Computed values

Cs2NaAlCl6 [Fm-3m] | DFT (PBEsol) | mass per unit volume: 3.308 g/cm3 | nearest-neighbor distance averaged over all atoms: 2.634 angstrom | lattice parameter a: 10.20 angstrom | mean distance between the aluminum site and the 6 closest atoms: 2.337 angstrom
corundum-type gallium oxide | DFT (PBE) | theoretical lowest direct band-gap energy E_dir: 2.998 eV [lab value: smallest direct gap 5.3 eV (α (corundum))]
C3Ge3Si8Sn2 [P3m1], +2% uniaxial strain parallel to [0001] | PET-OMat-S (machine-learned potential) | average volume per atom: 18.7 Å^3/atom
diiron boride (Fe2B) [I4/mcm] | DFT (PBEsol) | heat of formation: -0.37 eV atom⁻¹ [lab value: formation enthalpy -66.9 kJ/mol (at 298 K)]
NbO6Pb2Zr [P4mm] | LAK | density of states within about 0.2 eV of the Fermi energy: 0.251 states/eV per atom
ZrS [P63/mmc] | GFN1-xTB (tight binding) (remark: doubtful: it relaxed to a cell whose proportions differ from the given one's by over 8%) | average volume per atom: 19.9 Å^3/atom [lab value: ZrS (P4/nmm): volume 19.88 Å³/atom (diffraction)]
Cd3ZnSe4 [Pm], at 2 GPa | DFT (PBEsol) | distance from zinc to the furthest atom in its first coordination sphere: 2.465 angstrom | relative volume variation: -3.330 %
LiMn2NaO4 [Pmm2] | rSCAN (remark: doubtful: it includes the strain energy of another functional's geometry) | heat of formation: -2.13 eV atom⁻¹
cubic barium titanate [Pm-3m], ε_biax = -3% in the (001) plane | rigid-ion Morse (force field) | lowest optical phonon frequency at Γ (imaginary shown as negative): 191.0 1/cm
Ge3La2Ru6Si [P-6m2], ε_biax = -1.2% in the (0001) plane | DFT (PBEsol) | strain component in the direction normal to (0001): 0.971 %
MgS3Zn2 [P3m1] | DFT (PBE) | second-order elastic constant C33: 117.9 GPa | second-order elastic constant C44: 22.09 GPa
fcc silver | DFT (PBE) | K0: 92 GPa [lab value: bulk modulus 105 GPa (adiabatic)]
W2GeSi3 [Cmmm] | DFT (PBEsol) | lowest optical phonon frequency at Γ (imaginary shown as negative): 121.2 1/cm
TiGeO4 [Cmmm], on the lattice of SnGeO4 | GW (G0W0@PBE) | theoretical lowest direct band-gap energy E_dir: 2.104 eV
PbS2Zn [P-6m2], 1.5 GPa | rev-vdW-DF2 | lattice parameter a: 3.852 angstrom | c-axis lattice parameter: 16.35 angstrom | mass per unit volume: 5.322 g/cm3 | nearest-neighbor distance averaged over all atoms: 2.454 angstrom | minimum first-shell distance around Zn: 2.231 angstrom | distance from zinc to the furthest atom in its first coordination sphere: 2.231 angstrom
Fe2MnNi5Pt4 [Pmmm] | DFT (r2SCAN) (remark: doubtful: it includes the strain energy of another functional's geometry) | heat of formation: -0.31 eV atom⁻¹